DFT results

La₂ScAl₂ (#127) by r2SCAN (remark: metallic, and in good metals electrons carry most of the heat) → Pugh's ductility index (B/G) 1.83, speed of sound (longitudinal) 4.46 km/s, shear wave velocity 2.51 km/s, average sound velocity 2.79 km/s, θ_D 271 K, minimum lattice thermal conductivity 0.56 W/(m K)
C₉H₁₀EuNO₁₂ (#2) by r²SCAN+rVV10 → Pugh's ductility index (B/G) 2.19, speed of sound (longitudinal) 4.41 km/s, shear wave velocity 2.35 km/s, average sound velocity 2.63 km/s, θ_D 365 K, minimum lattice thermal conductivity 1.1 W/(m K)
tetragonal BiOCl by r²SCAN+rVV10 → Pugh's ductility index (B/G) 1.79, speed of sound (longitudinal) 3.71 km/s, shear wave velocity 2.10 km/s, average sound velocity 2.34 km/s, θ_D 263 K, minimum lattice thermal conductivity 0.63 W/(m K); vs observed: Debye temperature 205 K (single crystal, calorimetric, relaxation calorimetry)
CrIr2 (Pnma) by r2SCAN (remark: metallic, and in good metals electrons carry most of the heat) → Pugh's ductility index (B/G) 1.52, speed of sound (longitudinal) 5.32 km/s, shear wave velocity 3.15 km/s, average sound velocity 3.49 km/s, θ_D 436 K, minimum lattice thermal conductivity 1.1 W/(m K)
LaIrAl11 (C2/m) by r2SCAN (remark: metallic, and in good metals electrons carry most of the heat) → Pugh's ductility index (B/G) 2.00, speed of sound (longitudinal) 5.89 km/s, shear wave velocity 3.23 km/s, average sound velocity 3.60 km/s, θ_D 416 K, minimum lattice thermal conductivity 1.0 W/(m K)
IrAg₂Zn₈ (#71) by r2SCAN (remark: metallic, and in good metals electrons carry most of the heat) → Pugh's ductility index (B/G) 3.45, speed of sound (longitudinal) 4.03 km/s, shear wave velocity 1.84 km/s, average sound velocity 2.08 km/s, θ_D 251 K, minimum lattice thermal conductivity 0.71 W/(m K)
VNi₆Ga (#123) by r2SCAN (remark: metallic, and in good metals electrons carry most of the heat) → Pugh's ductility index (B/G) 2.04, speed of sound (longitudinal) 6.39 km/s, shear wave velocity 3.48 km/s, average sound velocity 3.88 km/s, θ_D 521 K, minimum lattice thermal conductivity 1.5 W/(m K)
ScCrIr₄Ga₂ (#123) by r2SCAN (remark: metallic, and in good metals electrons carry most of the heat) → Pugh's ductility index (B/G) 2.35, speed of sound (longitudinal) 4.97 km/s, shear wave velocity 2.59 km/s, average sound velocity 2.90 km/s, θ_D 355 K, minimum lattice thermal conductivity 0.95 W/(m K)
Mg₂WMoN₄ (#187) by r2SCAN → Pugh's ductility index (B/G) 1.30, speed of sound (longitudinal) 8.16 km/s, shear wave velocity 5.02 km/s, average sound velocity 5.54 km/s, θ_D 775 K, minimum lattice thermal conductivity 2.2 W/(m K)
SrSb (#189) by r²SCAN+rVV10 → Pugh's ductility index (B/G) 1.71, speed of sound (longitudinal) 3.70 km/s, shear wave velocity 2.12 km/s, average sound velocity 2.35 km/s, θ_D 210 K, minimum lattice thermal conductivity 0.40 W/(m K)
RbSi (P-43n) by r2SCAN → Pugh's ductility index (B/G) 2.02, speed of sound (longitudinal) 3.11 km/s, shear wave velocity 1.70 km/s, average sound velocity 1.89 km/s, θ_D 172 K, minimum lattice thermal conductivity 0.34 W/(m K)
Y3IrGa3Ge2 (P-62m) by r2SCAN (remark: metallic, and in good metals electrons carry most of the heat) → Pugh's ductility index (B/G) 1.54, speed of sound (longitudinal) 4.92 km/s, shear wave velocity 2.90 km/s, average sound velocity 3.22 km/s, θ_D 355 K, minimum lattice thermal conductivity 0.82 W/(m K)